NbTa₂C₃ (space group I4/mmm, No. 139) / PET-OMat-S (machine-learned potential) / formation energy per atom: -0.60 eV per atom
ordered Ga₀.₂₅Al₀.₇₅P₀.₂₅Sb₀.₅As₀.₂₅ (space group Pm, No. 6) / rSCAN (remark: doubtful: it includes the strain energy of another functional's geometry) / energy of mixing ΔE_mix (reference states: GaAl₃PSb₃ and GaAl₃PAs₃, both in space group Amm2): 22.91 meV per atom
CdI2-type germanium diiodide (space group P3̄m1, No. 164) / HSE06@PBE / calculated widest gap in the density of states around E_F: 2.611 eV / calculated HOMO-LUMO gap: 2.611 eV; vs observed: band gap 2.59 eV (optical measurement)
MgZn3O4 (space group Pm-3m) / DFT (PBEsol) / volume: 9.7 A^3/atom